Computed values

Calculations on Au3Si4P4H [P63mc] with r2SCAN yield a volume of 20.3 Å³ per atom. With r2SCAN, we obtain for Fe6GeTe4Se4 [C222] a volume of 25.8 Å³ per atom. With r2SCAN, we obtain for LuHO [Pnma] a volume of 11.6 Å³ per atom. In the lab, B2O4Sr (Pbcn) shows a volume of 12.26 Å³/atom (293 K, diffraction). With r2SCAN, we obtain for B$_{2}$O$_{4}$Sr [P2$_{1}$/c, #14] a volume of 10.1 Å³ per atom. Calculations on BeIr [Pm$\bar{3}$m, #221] with r2SCAN yield a volume of 10.8 Å³ per atom. Calculations on Ba(BrO3)2·H2O [Cc] with r2SCAN+rVV10 yield a volume of 14.0 Å³ per atom. When CsCuO (Cmcm) is measured, the volume is 25.60 Å³/atom (diffraction). With r2SCAN+U, we obtain for CsCuO [Cmcm] a volume of 26.0 Å³ per atom. With r2SCAN, we obtain for Mg36Bi12N11 [P4/mmm] a volume of 17.5 Å³ per atom.